Calculated properties

Compound & Symmetry & Case & Theory & Remark & Result & measured \\
\hline
LiMnAs (lithium manganese arsenide) & P4/nmm, no. 129 & neutral C interstitial (C_i), 24-atom cell, μ_i = μ_i(pure element) & RPBE & doubtful: it includes the strain energy of another functional's geometry & formation enthalpy 2.16 eV & - \\
Zn5Se4Te & I-4m2 & - & SevenNet-l3i5 (machine-learned potential) & - & enthalpy of formation -0.66 eV/atom & - \\
WMoSe4 (tungsten molybdenum selenide) & Pmma, no. 51 & sheet, 2 monolayers & DFT (LDA) & - & electron affinity 4.18 eV & - \\
Al10AgCuNb2Ta2 & I4/mmm, no. 139 & - & DFT-PBE & - & electronic density of states near the Fermi level (within about 0.4 eV) 0.553 states/eV per atom & - \\
CoFe & Cmme & - & DFT-PBE & - & electronic density of states near the Fermi level (within about 0.2 eV) 1.048 states/eV per atom; electron spin polarization in an energy window around E_F -64.99 %; highest spin magnetic moment among all atomic sites 2.515 μB & CoFe (Pm-3m): ordered moment 2.9 μB (for Fe) \\
wurtzite cadmium(II) telluride & - & - & PET-OMAD-S (machine-learned potential) & - & V/N 34.3 Å³ per atom & CdTe (F-43m): volume 34.01 Å³/atom (diffraction) \\
NbWO4 (niobium tungsten oxide) & P-6m2, no. 187 & Bi on the W site (Bi_W), (0001)-oriented, in-plane biaxial strain of +1.5%, 1 of 4 sites doped & PET-OMAD-S (machine-learned potential) & doubtful: it includes the strain energy of another functional's geometry & substitutional energy 5.63 eV & - \\
intermetallic NiIn4(110) & Ccce, no. 68 & d_slab = 8.2 Å & DFT-PBE & - & workfunction 3.78 eV & - \\